DFT results

At the r2SCAN meta-GGA level, MgZn3STe3 [Amm2] shows a volume per atom of 27.4 Å³ per atom.

At the r2SCAN meta-GGA level, intermetallic Au3In [Pmm2] shows a formation energy from the elements of -0.11 eV per atom.

At the DFT-LDA level, Pb2 S1 Se4 Te1 Zn4 [Cm] (remark: doubtful) shows a m_e* of 0.32 m₀.

At the MACE-MPA-0 (machine-learned potential) level, intermetallic MgAgAl4 [C2/m] shows a formation energy from the elements of 0.01 eV per atom.

At the DFT (PBEsol) level, MgSiAsP [I212121] shows a lowest Γ-point phonon frequency excluding acoustic modes (imaginary reported as negative) of 90.26 cm⁻¹.

At the rMS-RPBEl level, the calcium palladium ruthenium silicide CaPdRuSi2 [F222] shows a volume per atom of 17.0 Å³ per atom.

At the DFT (PBEsol) level, the titanium carbide Ti3C [Cmmm] (remark: without LO-TO splitting) shows a highest optical phonon frequency at Γ of 706 cm⁻¹.

At the PET-MAD-S 1.6 (machine-learned potential) level, the strontium lanthanum silver antimonide SrLaAg2Sb2 [P-3m1] (remark: without LO-TO splitting) shows a highest optical phonon frequency at Γ of 156 cm⁻¹.

According to r2SCAN meta-GGA, BaLa2O4 [Cmcm] has a formation energy from the elements of -3.39 eV per atom.

According to optPBE-vdW, the zirconium vanadium oxide ZrV2O4 [Imma] has a total magnetic moment per atom of 0.00 μB/atom.

At the r2SCAN meta-GGA level, the barium strontium bismuth sulfide BaSrBi2S5 [Cm] shows a m_e* of 0.41 m₀.

At the HSEsol level, orthorhombic LaTaO4 shows a volume per atom of 13.3 Å³ per atom. Experimentally, it has a volume of 13.70 Å³/atom (diffraction).

According to DD-RSH-CAM, ZnO [I4/m] has a theoretical energy band gap of 4.27 eV. Measurements on ZnO (phase not stated) find a band gap of 3.37 eV (intrinsic ZnO).

At the DFT-LDA level, ordered In0.4Al0.6P [I-4m2] (remark: without LO-TO splitting) shows a highest optical phonon frequency at Γ of 453 cm⁻¹.

At the HSE06+BSE level, Ba2 Mg2 S3 Se1 [Pmm2] shows a n at 589 nm including e–h interaction of 2.472.

At the r2SCAN+SOC level, intermetallic La2Ag4ZnIn3 [Amm2] (+6.75% shear, axes [100] and [010]) shows a density of states within about 0.2 eV of the Fermi energy of 0.610 states/eV per atom, a strain-induced change in total energy of 10.34 meV atom⁻¹ and a shear stress σ_s of 1.874 GPa.

At the DFT (PBEsol) level, the magnesium nickel phosphide MgNi2P2 [Fmmm] shows a volume per atom of 13.0 Å³ per atom.

At the r2SCAN meta-GGA level, ordered Ta0.75Nb0.25W [P4/mmm] shows a formation energy from the elements of -0.08 eV per atom.

According to r2SCAN meta-GGA, intermetallic MgPd3Cu2 [P-3m1] has a cell parameter a of 4.279 Å, a c of 5.238 Å, a ρ_calc of 9.411 g/cm3 and an avg. NN distance r_NN of 2.588 Å.

According to DFT (PBEsol), intermetallic NiCu2In [P4/mmm] has a volume per atom of 13.2 Å³ per atom.

At the DFT (PBEsol) level, the lithium niobium bismuth oxide Li2NbBiO6 [R-3] shows a bulk elastic modulus of 127 GPa.

At the MACE-MPA-0+D3(BJ) (machine-learned potential) level, the calcium aluminum tantalum oxide Ca2AlTaO6 [R-3] shows a volume per atom of 11.2 Å³ per atom.

At the GW (G₀W₀@r2SCAN) level, Mg1 S2 Te2 Zn3 [C2] (-1.6% uniaxial deformation along [100]) shows a theoretical energy band gap of 2.95 eV.

At the r2SCAN meta-GGA level, the yttrium hafnium niobium silicide Y2HfNbSi2 [P-4m2] shows a formation energy from the elements of -0.70 eV per atom.

According to PET-MAD-S 1.6 (machine-learned potential), Cs1 N1 O3 [Pmmn] has a volume per atom of 17.6 Å³ per atom. Measurements on Cs1 N1 O3 (P31) find a volume of 18.00 Å³/atom (diffraction).

According to DFT (PBEsol), the gold bismuth arsenide AuBiAs [P3m1] has a density of states within about 0.2 eV of the Fermi energy of 0.488 states/eV per atom and an average Fermi velocity of 8.648 10⁵ m/s.

According to DFT (PBEsol), La6 N4 S1 Se1 [C2/m] has a formation energy from the elements of -1.65 eV per atom.

According to DFT (PBEsol), CdSnAsSb [R3m] has a volume per atom of 30.9 Å³ per atom.

According to r2SCAN meta-GGA, Cd1 Mg1 S1 Se1 [P4/mmm] has a volume per atom of 20.6 Å³ per atom.

According to BLYP, the titanium zinc carbide Ti2Zn2C [R-3m] has a density of states within about 0.2 eV of the Fermi energy of 0.420 states/eV per atom.

According to r2SCAN meta-GGA, Cu1 Ge1 Sb1 Te1 [R3m] (same cell size and shape as CuGeAsTe) has an avg. NN distance r_NN of 2.474 Å and an average Sb-site bond length (4 nearest neighbors) of 2.584 Å.

At the r2SCAN+SOC level, CaAuZn2 [R3m] shows a volume per atom of 21.2 Å³ per atom.